## Ca2Cu2SiGe (P-6m2)
PBEsol results
remark: without LO-TO splitting
maximum zone-center phonon frequency (no LO-TO splitting): 302 cm⁻¹

## CaV$_2$O$_6$ (C2/m), +1% uniaxial strain along [001]
PBEsol results
remark: without LO-TO splitting
maximum zone-center phonon frequency (no LO-TO splitting): 995 cm⁻¹
lab value: unstrained CaV2O6 (C2/m): highest zone-centre phonon 958 cm⁻¹ (powder, Raman spectroscopy)

## Ta$_4$N$_3$ (I4/mmm), +2.4% uniaxial strain along [001]
r²SCAN results
remark: without LO-TO splitting
maximum zone-center phonon frequency (no LO-TO splitting): 559 cm⁻¹

## Sr$_3$GeN$_3$ (R$\bar{3}$)
PET-MAD-S 1.6 (machine-learned potential) results
remark: without LO-TO splitting
maximum zone-center phonon frequency (no LO-TO splitting): 577 cm⁻¹

## CaLaNi$_2$Si$_4$ (Amm2)
HSE06 results
remark: without LO-TO splitting
maximum zone-center phonon frequency (no LO-TO splitting): 393 cm⁻¹

## β-Sn, -1% biaxial strain in the (110) plane
LDA results
remark: without LO-TO splitting
maximum zone-center phonon frequency (no LO-TO splitting): 137 cm⁻¹
lab value: unstrained Sn (β-Sn, I41/amd): highest zone-centre phonon 132.5 cm⁻¹ (Γ5 mode, neutron scattering)

## MgPbF6 (R-3)
PBEsol results
remark: without LO-TO splitting
maximum zone-center phonon frequency (no LO-TO splitting): 549 cm⁻¹

## Pt5Ni (P4/mmm)
PBEsol results
remark: without LO-TO splitting
maximum zone-center phonon frequency (no LO-TO splitting): 247 cm⁻¹

## cuprite (Cu$_2$O), +1.5% uniaxial strain along [110]
r²SCAN results
remark: without LO-TO splitting
maximum zone-center phonon frequency (no LO-TO splitting): 649 cm⁻¹
lab value: unstrained Cu2O (Pn-3m): highest zone-centre phonon 79 meV (Γ4- (Γ15-) mode)

## Cu$_2$MnSiSe$_4$ (I$\bar{4}$2m)
r²SCAN results
remark: without LO-TO splitting
maximum zone-center phonon frequency (no LO-TO splitting): 400 cm⁻¹

## V4PtZn (P4/mmm)
BEEF-vdW results
remark: without LO-TO splitting
maximum zone-center phonon frequency (no LO-TO splitting): 301 cm⁻¹

## BiSbSe$_2$Te (P2$_1$/m), at 3 GPa
PET-OMAD-S+D3(BJ) (machine-learned potential) results
remark: without LO-TO splitting
maximum zone-center phonon frequency (no LO-TO splitting): 187 cm⁻¹
lab value: BiSbSe2Te (alloy, R-3m) at ambient pressure: highest zone-centre phonon 186.6 cm⁻¹ (5 K, Raman)

## Ga$_6$Se$_5$S (P3m1), at 6 GPa
HSE06+D3(BJ) results
remark: without LO-TO splitting
maximum zone-center phonon frequency (no LO-TO splitting): 364 cm⁻¹

## La$_4$Ti$_3$O$_{12}$ (R$\bar{3}$)
r²SCAN results
remark: without LO-TO splitting
maximum zone-center phonon frequency (no LO-TO splitting): 756 cm⁻¹

## Ba$_4$RhAsBrCl (P2/m)
PBEsol results
remark: without LO-TO splitting
maximum zone-center phonon frequency (no LO-TO splitting): 153 cm⁻¹

## Fr$_2$WOCl$_5$ (I4mm)
PBEsol results
remark: doubtful: the cell may not be fully relaxed; without LO-TO splitting
maximum zone-center phonon frequency (no LO-TO splitting): 952 cm⁻¹

## MnPb$_2$ (I4/mcm), +3% shear strain between [110] and [001]
r²SCAN results
remark: without LO-TO splitting
maximum zone-center phonon frequency (no LO-TO splitting): 160 cm⁻¹

## MgYAuGa (F$\bar{4}$3m), +1% uniaxial strain along [110]
MACE-MPA-0 (machine-learned potential) results
remark: without LO-TO splitting
maximum zone-center phonon frequency (no LO-TO splitting): 191 cm⁻¹

## CsNaCdO$_2$ (C2/m)
HSE06 results
remark: without LO-TO splitting
maximum zone-center phonon frequency (no LO-TO splitting): 462 cm⁻¹

## ZnCd4SeTe4 (Imm2)
r²SCAN results
remark: without LO-TO splitting
maximum zone-center phonon frequency (no LO-TO splitting): 183 cm⁻¹

## NbVC (Cmmm)
PET-MAD-S 1.6 (machine-learned potential) results
remark: without LO-TO splitting
maximum zone-center phonon frequency (no LO-TO splitting): 713 cm⁻¹

## Ag$_2$GeTe$_3$ (Imm2)
PBEsol results
remark: without LO-TO splitting
maximum zone-center phonon frequency (no LO-TO splitting): 220 cm⁻¹

## CoSnO2 (P63/mmc)
r²SCAN results
remark: without LO-TO splitting
maximum zone-center phonon frequency (no LO-TO splitting): 581 cm⁻¹

## Au$_2$HgGeS$_2$Te$_2$ (Fmm2)
MACE-MPA-0 (machine-learned potential) results
remark: without LO-TO splitting
maximum zone-center phonon frequency (no LO-TO splitting): 283 cm⁻¹